{"formula": "YRbS₂", "sg": "R-3m", "xc": "HSE06 hybrid DFT", "calculated smallest direct gap [eV]": 3.993}
{"formula": "AlBN2", "sg": "R3m", "xc": "HSE06@PBE", "calculated smallest direct gap [eV]": 5.362}
{"formula": "cooperite (platinous sulfide)", "xc": "PBEsol+SOC", "calculated smallest direct gap [eV]": 0.271, "experiment": "band gap = 0.64 eV (thermal gap)"}
{"formula": "SrMoS4", "sg": "I41/a", "xc": "HSE06@PBE", "calculated smallest direct gap [eV]": 1.838}
{"formula": "ScInN2", "sg": "P3m1", "case": "+1.2% biaxial strain in the (0001) plane", "xc": "GGA-PBE", "calculated smallest direct gap [eV]": 1.342}
{"formula": "ordered AlP₀.₅As₀.₅", "sg": "P-4m2", "case": "+4.5% equibiaxial strain in (001)", "xc": "GW (G0W0 from PBEsol)", "calculated smallest direct gap [eV]": 1.560}
{"formula": "Ag₂PbS₂", "sg": "P-3m1", "case": "in the BaAg₂S₂ lattice", "xc": "r2SCAN meta-GGA", "calculated smallest direct gap [eV]": 0.648}
{"formula": "rock-salt strontium monoxide", "sg": "Fm-3m", "case": "external pressure of 9 GPa", "xc": "HSE06@PBE", "calculated smallest direct gap [eV]": 4.987, "experiment": "SrO (Fm-3m): smallest direct gap = 5.79 eV (at X, at an unstated temperature, by optical measurements, on a single crystal)"}
{"formula": "wurtzite zinc monosulfide", "xc": "PBEsol+D3", "calculated smallest direct gap [eV]": 2.280, "experiment": "band gap = 3.91 eV (2H, 2 K, gap at Gamma)"}
{"formula": "AlBAs2", "sg": "R3m", "xc": "GGA-PBEsol", "calculated smallest direct gap [eV]": 0.540}
{"formula": "ordered ZnS₀.₅Se₀.₅", "sg": "P3m1", "case": "+1.6% equibiaxial strain in (0001)", "xc": "HSE06@PBE", "calculated smallest direct gap [eV]": 2.613}
{"formula": "ordered Cd₀.₅Zn₀.₅Se", "sg": "P-4m2", "xc": "MS2", "calculated smallest direct gap [eV]": 1.145, "experiment": "Cd0.5Zn0.5Se (alloy, F-43m): band gap = 2.1 eV (experimental value quoted from Adachi's 2009 compilation)"}
{"formula": "zinc-blende beryllium monosulfide", "sg": "F-43m", "xc": "HSE06 hybrid DFT", "calculated smallest direct gap [eV]": 6.901}
{"formula": "Ba₂NBr", "sg": "R-3m", "case": "in the Ba₂NCl lattice", "xc": "HSE06@PBE", "calculated smallest direct gap [eV]": 1.854}
{"formula": "MgGeN2", "sg": "R3m", "case": "-1.5% biaxial strain in the (0001) plane", "xc": "PBE0@PBE", "calculated smallest direct gap [eV]": 2.308, "experiment": "MgGeN2 (Pna21): band gap = 4.28 eV (film, optical transmittance)"}
{"formula": "zinc-blende aluminum monophosphide", "case": "+1% equibiaxial strain in (001)", "xc": "revPBE+D3", "calculated smallest direct gap [eV]": 3.346, "experiment": "unstrained AlP (F-43m): smallest direct gap = 3.6 eV (298 K, at zone centre)"}
{"formula": "rock-salt potassium bromide", "sg": "Fm-3m", "case": "external pressure of 3 GPa", "xc": "HSE06@PBE", "calculated smallest direct gap [eV]": 6.010, "experiment": "KBr (rock salt, Fm-3m) at ambient pressure: band gap = 7.4 eV (mostly low-temperature values)"}
{"formula": "2H-CuGaO2", "sg": "P63/mmc", "xc": "GGA-PBEsol", "calculated smallest direct gap [eV]": 1.715, "experiment": "CuGaO2 (Pna21): optical gap = 1.47 eV (at an unstated temperature, by diffuse reflectance, on a powder)"}
{"formula": "Ga₂ScYN₄", "sg": "P4mm", "xc": "GGA-PBEsol", "calculated smallest direct gap [eV]": 0.417}
{"formula": "zinc telluride (ZnTe)", "sg": "F-43m", "case": "+3% [111] uniaxial strain", "xc": "GGA-PBE", "calculated smallest direct gap [eV]": 1.152, "experiment": "unstrained ZnTe (cubic, F-43m): band gap = 2.2 eV (298 K)"}
{"formula": "InSc₂N₃", "sg": "Immm", "xc": "mBJ", "calculated smallest direct gap [eV]": 2.594}
{"formula": "lithium zirconium nitride (Li₂ZrN₂)", "sg": "P-3m1", "case": "-1.6% equibiaxial strain in (0001)", "xc": "GW (G0W0 from PBEsol)", "calculated smallest direct gap [eV]": 3.242}
{"formula": "LuLiO₂", "sg": "I4₁/amd", "xc": "GGA-PBE", "calculated smallest direct gap [eV]": 3.842}
{"formula": "wurtzite boron nitride", "xc": "GW (G0W0 from PBEsol)", "calculated smallest direct gap [eV]": 10.26, "experiment": "BN (hexagonal layered, P63/mmc): smallest direct gap = 6.36 eV (film, 300 K, photocurrent excitation spectroscopy)"}